Computed values

Al₅Ni₂IrRu (No. 25) / PBEsol / atomic volume: 16 Å^3/atom
WHfO₅ (No. 31), under uniaxial strain of -1% in the [100] direction / PBEsol / atomic volume: 14 Å^3/atom
SnZrS₂Se₂ (No. 156), under uniaxial strain of -2% in the [11̄00] direction / PBE+D3(BJ) / atomic volume: 23 Å^3/atom
Sn₃Ni₃Si (No. 8) / PET-OMat-S (machine-learned potential) / atomic volume: 17 Å^3/atom
Ga₂AsBi (No. 115) / MACE-MPA-0 (machine-learned potential) / atomic volume: 28 Å^3/atom
Ga₂InP₃ (No. 44) / LDA / atomic volume: 21 Å^3/atom
WP₂ (tungsten diphosphide) (No. 12), biaxial ε∥ = +2%, (100) plane / PET-OMat-S (machine-learned potential) / atomic volume: 15 Å^3/atom [observed: unstrained WP2 (C2/m): volume = 14.60 Å³/atom (diffraction)]
L12 Cu₃Pd (No. 221), biaxial ε∥ = +2%, (111) plane / r²SCAN / atomic volume: 13 Å^3/atom [observed: unstrained Cu3Pd (Pm-3m): volume = 12.56 Å³/atom (diffraction)]
NbYZn₂O₆ (No. 9) / MACE-MPA-0 (machine-learned potential) / atomic volume: 14 Å^3/atom
HgCdSTe (No. 123) / PBEsol / atomic volume: 24 Å^3/atom
cubic cesium tribromogermanate (No. 221) / r²SCAN / atomic volume: 34 Å^3/atom
SnWO5 (I4mm), at 8 GPa / PBEsol / atomic volume: 17 Å^3/atom
wurtzite boron monophosphide (No. 186) / PET-MAD-S 1.6 (machine-learned potential) / atomic volume: 12 Å^3/atom [observed: BP (F-43m): volume = 11.68 Å³/atom (diffraction)]
KTaO₃ (potassium metatantalate) (No. 63) / PET-MAD-S 1.6 (machine-learned potential) / atomic volume: 20 Å^3/atom [observed: KTaO3 (Pm-3m): volume = 12.69 Å³/atom (298 K, diffraction)]
413 MAX phase AlTi₄N₃ / GFN1-xTB (tight binding) / atomic volume: 10 Å^3/atom [observed: volume = 11.33 Å³/atom (diffraction)]
Ni₂TiHfSi₄ (No. 6) / PBE / atomic volume: 14 Å^3/atom